crystal & space group & case & experimental value & method & remark & maximum zone-center phonon frequency (no LO-TO splitting) [cm^-1] \\
\hline
C$_{2}$GePb & P$\bar{4}$m2, tetragonal & - & - & DFT-LDA & without LO-TO splitting & 642 \\
Pb2TiRuO6 & P4/mmm & - & - & GGA-PBE & without LO-TO splitting & 645 \\
gallium aluminum nitride GaAl$_{4}$N$_{5}$ & R3m, rhombohedral & - & - & PET-OMat-S (machine-learned potential) & without LO-TO splitting & 820 \\
Ga8P5As3 & Pm & - & - & PET-OMat-S (machine-learned potential) & without LO-TO splitting & 352 \\
GeO$_{7}$SiY$_{2}$ & Cm, monoclinic & - & - & GGA-PBE & without LO-TO splitting & 989 \\
PdPtSe$_{2}$Te$_{2}$ & Pm, monoclinic & - & - & PET-OMAD-S (machine-learned potential) & without LO-TO splitting & 202 \\
Al$_{2}$BGaInP$_{5}$ & R3m, rhombohedral & - & - & PET-OMAD-S (machine-learned potential) & without LO-TO splitting & 701 \\
alpha-O$_{2}$Pb & - & biaxial ε$_{∥}$ = -1%, (100) plane & unstrained O2Pb (P42/mnm): highest zone-centre phonon 653 cm⁻¹ (Raman) & GGA-PBEsol & without LO-TO splitting & 601 \\
cadmium scandium oxide CdSc$_{2}$O$_{4}$ & Fd$\bar{3}$m, cubic & - & - & GGA-PBE & without LO-TO splitting & 607 \\
antiperovskite Fe3GaN & Pm-3m & - & - & r2SCAN meta-GGA & without LO-TO splitting & 638 \\
sodium tin molybdenum oxide Na$_{2}$SnMoO$_{6}$ & R$\bar{3}$, rhombohedral & - & - & PET-OMat-S+D3(BJ) (machine-learned potential) & without LO-TO splitting & 843 \\
BP & P6$_{3}$/mmc, hexagonal & - & BP (zinc blende, F-43m): highest zone-centre phonon 794 cm⁻¹ (300 K, Raman scattering) & optB88-vdW & without LO-TO splitting & 965 \\
aluminum indium phosphide AlIn$_{3}$P$_{4}$ & P$\bar{4}$3m, cubic & uniaxially strained by +1% along [110] & - & GGA-PBEsol & without LO-TO splitting & 394 \\
SnSi4Ge5 & I-4m2 & -3.6% biaxial strain in the (001) plane & - & GGA-PBE & without LO-TO splitting & 406 \\
C$_{8}$HfSi$_{7}$ & P3m1, trigonal & - & - & SevenNet-l3i5 (machine-learned potential) & without LO-TO splitting & 885 \\
scandium aluminum phosphide ScAlP$_{2}$ & P3m1, trigonal & at 4 GPa & - & GGA-PBE & without LO-TO splitting & 407 \\
NiTi austenite & - & - & - & SevenNet-l3i5 (machine-learned potential) & without LO-TO splitting & 190 \\
Hg$_{4}$S$_{3}$Se & P3m1, trigonal & - & - & Stillinger-Weber (force field) & without LO-TO splitting & 345 \\
ferroelectric LiTaO3 & R3c & - & - & GGA-PBEsol & without LO-TO splitting & 906 \\
Li$_{2}$RhGa intermetallic & F$\bar{4}$3m, cubic & in the Li$_{2}$AuGa lattice & - & DFT-LDA & without LO-TO splitting & 393 \\
niobium phosphide NbP & P$\bar{6}$m2, hexagonal & - & NbP (non-centrosymmetric body-centred tetragonal (NbAs type), I41md): highest zone-centre phonon 389.2 cm⁻¹ (single crystal, 300 K, polarized micro-Raman) & PET-OMat-S (machine-learned potential) & without LO-TO splitting & 363 \\
AlBN$_{2}$ & P$\bar{4}$m2, tetragonal & [100]–[001] shear strain: +2.4% & - & GGA-PBEsol & without LO-TO splitting & 941 \\
Hg$_{2}$SSe & P$\bar{4}$m2, tetragonal & biaxial ε$_{∥}$ = -0.5%, (001) plane & - & GGA-PBE & without LO-TO splitting & 211 \\
BN$_{2}$Sc & P3m1, trigonal & - & - & PET-OMAD-S (machine-learned potential) & without LO-TO splitting & 1042 \\
Ag$_{3}$SbSe$_{3}$ & R3c, rhombohedral & - & - & PET-OMat-S+D3(BJ) (machine-learned potential) & without LO-TO splitting & 234 \\
strontium lead titanium oxide Sr$_{2}$PbTiO$_{6}$ & P4/mmm, tetragonal & - & - & MACE-MPA-0 (machine-learned potential) & without LO-TO splitting & 721 \\
magnesium tin selenide MgSn$_{5}$Se$_{6}$ & Cmm2, orthorhombic & - & - & PET-MAD-S 1.6 (machine-learned potential) & without LO-TO splitting & 285 \\
Ba$_{2}$ClP & R$\bar{3}$m, rhombohedral & uniaxially strained by +4.5% along [1$\bar{1}$00] & - & PET-OMat-S (machine-learned potential) & without LO-TO splitting & 211 \\
NbW intermetallic & Cmmm, orthorhombic & - & - & BLYP & without LO-TO splitting & 209 \\
magnesium zinc tin oxide MgZnSn$_{2}$O$_{6}$ & R3, rhombohedral & - & - & MACE-MPA-0 (machine-learned potential) & without LO-TO splitting & 596 \\
stannite-type CdCu$_{2}$SiTe$_{4}$ & - & - & - & r2SCAN meta-GGA & without LO-TO splitting & 352 \\
lanthanum scandium aluminum oxide La$_{2}$ScAlO$_{6}$ & P4/mmm, tetragonal & - & - & GGA-PBEsol & without LO-TO splitting & 754 \\